Calculated properties

TiNi3-type ThPd3 in P6_3/mmc was studied in rSCAN (remark: doubtful: it includes the strain energy of another functional's geometry), where its formation energy equals -0.96 eV per atom. Measurements on it find a formation enthalpy of -344 kJ/mol (give or take 0.033, by high-temperature direct synthesis calorimetry).
MnBi2Te4 in R-3m was studied in r2SCAN+D3(BJ), where its largest on-site spin moment equals 4.379 μ_B. In the lab, it shows an ordered moment of 4.04 μB (for Mn, 10 K, neutron powder diffraction).
Within r2SCAN+D3(BJ), a sheet of β-GaS in P63/mmc (4 layers) is found to have an energy of cleavage of 0.27 J/m^2.
Within revTPSS, ZrTa3C4 in Pm-3m is found to have a D(E) averaged from about 0.4 eV below to about 0.4 eV above E_F of 0.295 states/eV per atom.
A Si-on-B substitution (SiB) in a sheet of boron nitride (BN) (1/16 substitution) was studied in r2SCAN+rVV10, where its electron affinity equals 2.50 eV.
Within r²SCAN, the (010) surface plane of α-Bi2Pd in C2/m (8.7 Å thick) is found to have a D(E) averaged from about 0.2 eV below to about 0.2 eV above E_F of 0.501 states/eV per atom.
Within r²SCAN, a neutral missing O atom (VO) (site 1 of 2) in ordered ScIn0.5Al0.5O3 in R3 (40-atom supercell) is found to have an avg. 1NN radial relaxation around the defect (+ outward, − inward) of 0.031 Å and a displacement d_max of the most displaced host atom of 0.302 Å.
The (11-20) surface plane of ordered In0.5Al0.5P in R3m (8.0 Å thick) was studied in HSE06, where its calculated E_g (direct) equals 2.398 eV. Experimentally, In0.5Al0.5P (zincblende random alloy, F-43m) has a smallest direct gap of 2.6 eV (film, low-temperature optical absorption).
FePtAs in P-62m was studied in WC, where its net magnetization equals 0.92 μB per atom.
Within r²SCAN, the (100) surface plane of ordered Ga0.6Al0.4As0.2Sb0.8 in Imm2 (4.3 Å thick) is found to have an electron affinity of 4.09 eV.
Within PET-MAD-S 1.6 (machine-learned potential), ordered GaSb0.75P0.25 in P-43m is found to have a compression modulus of 54 GPa.
A neutral missing Ge atom (VGe) (site 4 of 6) in Ge3C in P3m1 (32-atom supercell) was studied in GGA-PBEsol, where its avg. 1NN radial relaxation around the defect (+ outward, − inward) equals 0.000 Å and its displacement d_max of the most displaced host atom equals 2.054 Å.
Within r²SCAN, a Sn-on-Al substitution (SnAl) in ordered Sc0.25Ga0.5Al0.25N in P-42m (1/4 substitution) (remark: doubtful) is found to have a net magnetic moment of the simulation cell (spin only) of 0.481 μ_B and a largest on-site spin moment of 0.044 μ_B.
Within SCAN, substitutional Ta (TaHf) in hcp hafnium (1/36 substitution) is found to have a D(E) averaged from about 0.4 eV below to about 0.4 eV above E_F of 0.853 states/eV per atom.
Within LDA, the (001) surface plane of reidite (zirconium silicate) (10.6 Å thick) (remark: doubtful: it includes the strain energy of another functional's geometry) is found to have a surface energy σ of 1.40 J/m^2.
Within LDA, a two-dimensional structure of ZrTaSnS6 in Cm (2 layers thick) is found to have a calculated E_gap of 0.00 eV.
Ba2Cl3F in Pmc21 was studied in GGA-PBEsol, where its compression modulus equals 36 GPa.
A La-on-Y substitution (LaY) (10-fold site) in Y5Ir3 in P4/ncc (1/20 substitution) was studied in GGA-PBEsol (remark: doubtful: it includes the strain energy of another functional's geometry), where its energy of substitution equals 0.53 eV.
A sheet of BiIr2NbS8 in Pmn21 (2 layers) was studied in r2SCAN+D3(BJ), where its calculated E_g (direct) equals 0.454 eV.
A two-dimensional structure of α-bismuth(III) selenide (1L) was studied in LDA, where its valence band maximum below the vacuum level equals 5.96 eV.
Within GGA-PBEsol, the (11-20) surface plane of tungsten phosphide (WP) in P-6m2 (11.2 Å thick) is found to have an avg. NN distance r_NN of 2.423 Å, a slab thickness between the outermost nuclei of 10.04 Å and a minimum distance between any two atoms of 2.361 Å.
Within GGA-PBE, the (010) surface plane of BeCd2SSe2 in Imm2 (6.1 Å thick) is found to have an electron affinity of 3.83 eV.
Within r²SCAN, the (010) surface plane of PtNiSi2 in Pmn2_1 (10.8 Å thick) is found to have an electron work function of 4.96 eV.
Within r2SCAN+D3(BJ), a Bi-on-Sn substitution (BiSn) (site 2 of 2) in a sheet of ordered Sn0.75Si0.25S2 (1/6 substitution) is found to have an electron work function of 6.42 eV.
A two-dimensional structure of PdNb2S6 in C2/m (2 layers thick) was studied in r2SCAN+D3(BJ), where its D(E) averaged from about 0.2 eV below to about 0.2 eV above E_F equals 0.145 states/eV per atom.
Mg substituting for Li (next to 1 Bi, 10 Li and 3 Sb) in Li6SbBi in R-3m (under -0.5% of biaxial strain in the (0001) plane ({111} on the underlying cubic axes), 1 in 24) was studied in HSE06, where its calculated largest energy gap near the Fermi level equals 0.738 eV and its calculated E_gap (HOMO-LUMO) equals 0.000 eV.
Li2BaMgAsPO8 in P3 was studied in GGA-PBEsol, where its CBM effective mass equals 0.61 mₑ.
A neutral missing N atom (VN) (site 3 of 4) in alpha-germanium nitride (28-atom supercell) was studied in GGA-PBEsol, where its avg. 1NN radial relaxation around the defect (+ outward, − inward) equals -0.095 Å and its displacement d_max of the most displaced host atom equals 0.213 Å.
The (110) surface plane of ScTaFe2 in Fm-3m (6.4 Å thick) was studied in GGA-PBEsol (remark: doubtful), where its surface energy σ equals 2.56 J/m^2.
The (11-20) surface plane of cobalt(II) telluride (CoTe) in P6_3/mmc (5.9 Å thick) was studied in GGA-PBE, where its surface energy σ equals 0.60 J/m^2.
Within GGA-PBEsol, LaY3Al4O12 in Im-3m is found to have a hole effective mass m_h* harmonically averaged over directions of 0.766 mₑ.
Within r²SCAN, a Bi-on-Ta substitution (BiTa) (next to 6 Te) in TaSeTe in P-6m2 (1/8 substitution) (remark: doubtful: it includes the strain energy of another functional's geometry) is found to have an energy of substitution of 2.55 eV.